[PBEsol+DMFT at 600 K with a fixed double counting] RbCaFe4P4 (rubidium calcium iron phosphide) in P4/mmm: share of the density of states projected onto magnetic ions at the poorer gap edge in dynamical mean-field theory (0 if there is no gap or a wide band sets it) = 0.0 %
[LDA] B20 cobalt monosilicide in P213: computed band gap = 0.00 eV
[r2SCAN] LuPd2Si (lutetium palladium silicide) in Pnma: net magnetic moment μ = 0.00 μ_B/atom
[r²SCAN+rVV10] NaLuTe2 (sodium lutetium telluride) in P-3m1: net magnetic moment μ = 0.00 μ_B/atom
[r2SCAN] Cs11Ni9O20 (cesium nickel oxide) in P1 (remark: the magnetic order is undecided): net magnetic moment μ = 0.10 μ_B/atom
[HSE06] pyrite-type manganese diselenide in Pa-3: average volume per atom = 22.4 Å³ per atom [lab value: volume 22.02 Å³/atom (diffraction)]
[r2SCAN] fergusonite neodymium niobate: enthalpy of formation = -3.42 eV atom⁻¹
[r2SCAN] Gd2NbPt5Se (gadolinium niobium platinum selenide) in P4/nmm: bulk modulus = 137 GPa
[r²SCAN+U] CrCO3 in P21/m: site magnetic moment (max.) = 3.15 μ_B, saturation magnetisation μ_0M_s = 0.00 T, magnetic energy difference ΔE = E_other − E_FM (lowest-energy other order) = -12 meV per magnetic atom
[PBE] La2MnFeO6 in R-3: enthalpy of formation = -2.51 eV atom⁻¹
[r2SCAN] AlSn2PO6 in P-31c: computed minimum direct band gap = 3.42 eV
[r2SCAN] NbRh2B2 (niobium rhodium boride) in Cc: computed band gap = 0.00 eV
[r²SCAN+U] CsVTcO5 (cesium vanadium technetium oxide) in P21/m: computed minimum direct band gap = 1.00 eV
[r2SCAN] Sr2La2O5 (strontium lanthanum oxide) in Cmcm: enthalpy of formation = -3.32 eV atom⁻¹
[r2SCAN] Li2NiB3 in P21/m, no spin: enthalpy of formation = -0.11 eV atom⁻¹
[r²SCAN+rVV10] RbSbTe2 in C2/c: average volume per atom = 42.8 Å³ per atom